{"compound": "ScAlN2", "space_group": "P4/mmm, no. 123", "system": "at 6 GPa", "method": "PBEsol on HSE06 bands + spin-orbit coupling", "remark": "doubtful: the result may have an error that comes from the set-up or the analysis", "orientation-averaged electron mobility at 300 K [cm²/Vs]": 575.3, "ab-plane electron mobility μ_e at T = 300 K [cm²/Vs]": 825.0, "μ_e along c at 300 K [cm²/Vs]": 75.86}
{"compound": "Pb4S6SeTe", "space_group": "R3m, no. 160", "method": "PBEsol", "lowest zone-centre optic mode frequency (negative when imaginary) [cm-1]": 17.96}
{"compound": "GdLaO2", "space_group": "C2/m", "method": "PBEsol", "cell parameter a [Å]": 6.045, "cell parameter along the b axis [Å]": 3.484, "c [Å]": 6.151, "crystallographic density D_x [g/cc]": 8.902, "mean distance to the closest neighbouring atom [Å]": 2.432, "mean interatomic distance between oxygen and its 6 nearest neighbouring atoms [Å]": 2.488}
{"compound": "MgPtPdAu", "space_group": "Pmmm, no. 47", "method": "r²SCAN", "formation energy from the elements [eV/atom]": -0.55}
{"compound": "LuSbSe", "space_group": "I4/mmm, no. 139", "system": "on the lattice of ScSbSe", "method": "PBEsol", "mean distance to the closest neighbouring atom [Å]": 2.782, "mean bond length between the Lu site and its 9 nearest neighbours [Å]": 3.018}
{"compound": "In2Ga2AlSb5", "space_group": "Imm2", "method": "r²SCAN", "lowest zone-centre optic mode frequency (negative when imaginary) [cm-1]": 38.29, "average lattice thermal conductivity at 300 K [W/(m K)]": 12.52, "average κ_L at 300 K (isotopically pure) [W/(m K)]": 12.62}
{"compound": "GeSi3", "space_group": "R3m, no. 160", "method": "LDA", "mean atomic volume [Å³ per atom]": 20.4}
{"compound": "Cd2HgCu2S5", "space_group": "R3m, no. 160", "method": "PBEsol", "lowest zone-centre optic mode frequency (negative when imaginary) [cm-1]": 23.32}
{"compound": "AsTe2", "space_group": "C2/m, no. 12", "system": "+3% shear strain between [001] and [010]", "method": "r²SCAN", "remark": "without LO-TO splitting", "highest phonon wavenumber at q = 0 (without LO–TO splitting) [cm-1]": 204}
{"compound": "YZrPd2", "space_group": "Amm2, no. 38", "method": "LDA", "DOS within ~0.2 eV of E_F [states/eV per atom]": 0.720, "⟨v_F⟩ [10⁵ m/s]": 3.475}
{"compound": "YPt", "space_group": "Pm-3m", "method": "r2SCAN+rVV10", "mean atomic volume [Å³ per atom]": 20.8}
{"compound": "Cd4HgSeTe4", "space_group": "I-4m2, no. 119", "method": "PBEsol", "remark": "without LO-TO splitting", "highest phonon wavenumber at q = 0 (without LO–TO splitting) [cm-1]": 167}
{"compound": "AsVO4", "space_group": "I41/amd, no. 141", "method": "HSE06", "calculated electronic band gap [eV]": 2.43}
{"compound": "CsCdGaCl6", "space_group": "P312", "system": "on the lattice of CsPbGaCl6", "method": "r²SCAN", "static relative permittivity": 8.6}
{"compound": "CaBi2O6", "space_group": "P-31m", "method": "PBEsol", "elastic tensor component C33 [GPa]": 85.73, "elastic tensor component C44 [GPa]": 39.31, "Voigt-Reuss-Hill Poisson ratio ν_VRH": 0.298, "aggregate compressional wave velocity V_P [km/s]": 4.504, "polycrystalline transverse sound velocity [km/s]": 2.414, "Debye temperature from elastic wave velocities [K]": 327.3}
{"compound": "H2I3", "space_group": "Fdd2, no. 43", "method": "rVV10", "cell parameter along the b axis [Å]": 25.30, "c [Å]": 15.53, "crystallographic density D_x [g/cc]": 4.209}
{"compound": "K2UO4", "space_group": "I4/mmm", "measured": "formation enthalpy = -1920 kJ/mol, or -2.843 eV/atom (298.15 K, solution calorimetry)", "method": "HSE06", "formation energy from the elements [eV/atom]": -2.79}
{"compound": "SbSeCl", "space_group": "C2/m", "system": "+3% biaxial strain in the (100) plane, other dimensions held", "method": "HSE06+D3", "calculated electronic band gap [eV]": 1.53}
{"compound": "SrAgRhH6", "space_group": "F-43m", "system": "on the lattice of CaAgRhH6", "method": "HSE06", "calculated electronic band gap [eV]": 3.47}
{"compound": "AuPdSn", "space_group": "P4/nmm, no. 129", "system": "on the lattice of AuInSn", "method": "PBEsol", "remark": "doubtful: a control may not isolate what it is meant to, or may not be quite as described", "DOS within ~0.2 eV of E_F [states/eV per atom]": 0.618, "intraband plasma frequency ω_p (isotropic average) [eV]": 5.282, "ħω_p,ab [eV]": 5.188, "c-axis Drude plasma frequency [eV]": 5.466, "ρ × λ (directional average) [10⁻¹⁶ Ω m²]": 11.68, "ab-plane ρ × λ [10⁻¹⁶ Ω m²]": 11.29}
{"compound": "Zn4TaNbN6", "space_group": "C2, no. 5", "method": "PET-OMat-S (machine-learned potential)", "formation energy from the elements [eV/atom]": -0.47}
{"compound": "Au4Ag2ZnCd", "space_group": "I4/mmm, no. 139", "method": "SCAN+rVV10", "DOS within ~0.2 eV of E_F [states/eV per atom]": 0.272}
{"compound": "Bi2OS2", "space_group": "P4/nmm, no. 129", "system": "-3% biaxial strain in the (110) plane", "method": "MACE-MPA-0+D3(BJ) (machine-learned potential)", "lowest zone-centre optic mode frequency (negative when imaginary) [cm-1]": 24.91}
{"compound": "YCu2Al3", "space_group": "P6/mmm, no. 191", "method": "HSE06", "DOS within ~0.2 eV of E_F [states/eV per atom]": 0.217}